DFT results

Calculations on rhombohedral ScFe6Ge4 (#166) (spins parallel) with PBEsol yield a lattice constant a of 4.957 angstrom, a unit cell dimension c of 19.58 angstrom, a volumetric mass density of 8.017 g/cm3 and an average nearest-neighbor distance of 2.443 angstrom. In the lab, ScFe6Ge4 (R-3m) shows a = 5.079, c = 20.009 Å (X-ray diffraction).
Calculations on rhombohedral Sc2Au2Cd3 (#166) (-1.2% biaxial strain in the (0001) plane) with r2SCAN yield a lattice constant a of 4.755 angstrom, a unit cell dimension c of 21.79 angstrom, a volumetric mass density of 9.588 g/cm3, an average nearest-neighbor distance of 2.791 angstrom, a min. Cd–1NN distance of 2.779 angstrom and a maximum distance from Cd to its first-shell neighbors of 3.201 angstrom.
Calculations on cubic BaSrTiRuO6 (#216) (+4.5% uniaxial strain along [111]) with r2SCAN yield a lattice constant a of 7.978 angstrom, a volumetric mass density of 6.159 g/cm3, an average nearest-neighbor distance of 2.142 angstrom, a min. Ti–1NN distance of 1.983 angstrom, a maximum distance from Ti to its first-shell neighbors of 1.983 angstrom and an average Poisson strain of -1.125 %.
With PBEsol, we obtain for MnFePtNi (P4mm) (at 3 GPa) (remark: not the ground state) a lattice constant a of 3.029 angstrom, a unit cell dimension c of 5.478 angstrom, a volumetric mass density of 12.05 g/cm3, an average nearest-neighbor distance of 2.506 angstrom, a min. Ni–1NN distance of 2.462 angstrom and a maximum distance from Ni to its first-shell neighbors of 3.029 angstrom.
With r2SCAN, we obtain for orthorhombic BaSrAu3Al4As (#25) a lattice constant a of 4.585 angstrom, a b lattice parameter of 4.599 angstrom, a unit cell dimension c of 10.45 angstrom, a volumetric mass density of 7.526 g/cm3 and an average nearest-neighbor distance of 2.779 angstrom.
Calculations on trigonal Pt2Al3 (#164) with r2SCAN yield a lattice constant a of 4.207 angstrom, a unit cell dimension c of 5.194 angstrom, a volumetric mass density of 9.828 g/cm3, an average nearest-neighbor distance of 2.513 angstrom, a min. Al–1NN distance of 2.496 angstrom and a maximum distance from Al to its first-shell neighbors of 3.042 angstrom. In the lab, it shows a = 4.207, c = 5.173 Å (Ni2Al3 type, powder XRD with LaB6 standard). In the lab, Pt2Al3 (phase not stated) shows a density of 9.862 g/cm³ (phase stable below 1794 K, X-ray).
Calculations on Pt3Ni4Ge4 (P3m1) (+1.6% uniaxial strain along [0001]) with r2SCAN yield a lattice constant a of 3.937 angstrom, a unit cell dimension c of 11.69 angstrom, a volumetric mass density of 11.76 g/cm3, an average nearest-neighbor distance of 2.400 angstrom, a min. Pt–1NN distance of 2.425 angstrom and a maximum distance from Pt to its first-shell neighbors of 2.936 angstrom.
With HSE06+D3, we obtain for trigonal Mg2Ga2S5 (#164) a lattice constant a of 3.687 angstrom, a unit cell dimension c of 15.31 angstrom, a volumetric mass density of 3.209 g/cm3, an average nearest-neighbor distance of 2.337 angstrom, a min. Mg–1NN distance of 2.511 angstrom and a maximum distance from Mg to its first-shell neighbors of 2.605 angstrom.
With r2SCAN, we obtain for orthorhombic TiPt3Au2 (#65) a lattice constant a of 4.017 angstrom, a b lattice parameter of 12.14 angstrom, a unit cell dimension c of 3.903 angstrom, a volumetric mass density of 17.92 g/cm3 and an average nearest-neighbor distance of 2.760 angstrom.
Calculations on tetragonal Pt3Ge (#140) (at 9 GPa) with r2SCAN yield a lattice constant a of 5.460 angstrom, a unit cell dimension c of 7.920 angstrom, a volumetric mass density of 18.51 g/cm3, an average nearest-neighbor distance of 2.543 angstrom, a min. Ge–1NN distance of 2.481 angstrom and a maximum distance from Ge to its first-shell neighbors of 3.085 angstrom.
With PBEsol, we obtain for UNi4In (F-43m) a lattice constant a of 6.922 angstrom, a volumetric mass density of 11.77 g/cm3, an average nearest-neighbor distance of 2.579 angstrom, a min. U–1NN distance of 2.871 angstrom and a maximum distance from U to its first-shell neighbors of 2.998 angstrom. When it is measured, a = 6.89 Å (UNi5 type).
Calculations on monoclinic ordered BCl0.5Br2.5 (#6) with HSE06+D3 yield a lattice constant a of 6.583 angstrom, a b lattice parameter of 7.195 angstrom, a unit cell dimension c of 6.609 angstrom, a volumetric mass density of 2.789 g/cm3, an average nearest-neighbor distance of 1.853 angstrom and a ∠(a, c) of the conventional cell of 119.7 degrees.
Calculations on tetragonal CsCd4Bi3 (#123) (+1.2% uniaxial strain along [110]) with r2SCAN yield a lattice constant a of 4.861 angstrom, a unit cell dimension c of 11.65 angstrom, a volumetric mass density of 7.297 g/cm3, an average nearest-neighbor distance of 3.120 angstrom, a min. Cd–1NN distance of 2.967 angstrom and a maximum distance from Cd to its first-shell neighbors of 3.847 angstrom.
Calculations on NbRh7 (Fm-3m) with PBEsol yield a lattice constant a of 7.633 angstrom, a volumetric mass density of 12.15 g/cm3 and an average nearest-neighbor distance of 2.699 angstrom.
With PBEsol, we obtain for wurtzite zinc sulphide (#186) (+3% biaxial strain in the (11-20) plane) a lattice constant a of 3.846 angstrom, a unit cell dimension c of 6.392 angstrom, a volumetric mass density of 4.061 g/cm3, an average nearest-neighbor distance of 2.338 angstrom, a min. Zn–1NN distance of 2.338 angstrom and a maximum distance from Zn to its first-shell neighbors of 2.366 angstrom. In experiments on unstrained ZnS (wurtzite 2H, P63mc), the density is 4.09 g/cm³ (X-ray density). In experiments on unstrained ZnS (wurtzite, P63mc), a = 3.81, c = 6.23 Å.
Calculations on an isolated sheet of titanium disulfide with r2SCAN yield a lattice constant a of 3.424 angstrom, an average nearest-neighbor distance of 2.424 angstrom, a z_max − z_min of the atomic positions of 2.806 angstrom, a min. S–1NN distance of 2.424 angstrom and a maximum distance from S to its first-shell neighbors of 2.424 angstrom.